We ran r2SCAN meta-GGA on Co2Cs3H9 (R3m) and found that its mass density is 3.77 g/cc and its cohesion energy is 2.55 eV/atom. We ran r²SCAN+U on MnAgRb2F6 (I4/mmm) and found that its cell volume per atom is 16.2 Å3/atom. When CrPdKF6 (Pmmm) is calculated with r²SCAN+U fit to orders, Monte Carlo, the Néel point from a spin-model fit to magnetic orders is 338 K. When ZnMgSi (F-43m) is calculated with HSE06 hybrid DFT, the cell volume per atom is 18.9 Å3/atom. When K2AgAuI6 (C2/m) is calculated with r²SCAN+rVV10, the enthalpy of formation is -0.75 eV/atom. When Sc2MnO4 (Fd-3m) is calculated with r²SCAN+U, the mass density is 4.01 g/cc and the energy above the convex hull of competing phases is 0 meV per atom. We ran r²SCAN+D4 on SbSBrCl6 (P-1) and found that its mass density is 2.76 g/cc and its energy above the convex hull of competing phases is 64 meV per atom. When calcium indium sulfide (CaIn2S4) (R-3m) is calculated with DD-r²SCANH with spin-orbit coupling, the calculated bandgap is 2.08 eV. In the lab, CaIn2S4 (Fd-3m) shows an optical gap of 2.03 eV (powder, direct, hydrothermal microspheres, UV-Vis DRS Tauc plot). We ran r2SCAN meta-GGA on Co4I3Br9 (R32) and found that its calculated direct band gap is 1.25 eV and its calculated SOC-corrected band gap is 1.09 eV. When CsLu3O4Br2 (P4/mmm) is calculated with HSE06 hybrid DFT, the calculated bandgap is 2.94 eV. We ran r2SCAN meta-GGA on YZrO2N (P63cm) and found that its cell volume per atom is 13.9 Å3/atom. When rock salt indium(II) telluride is calculated with r2SCAN meta-GGA, the enthalpy of formation is -0.39 eV/atom. In experiments on InTe (I4/mcm), the formation enthalpy is -71.2 kJ/mol (298.15 K, direct synthesis in a calorimetric bomb).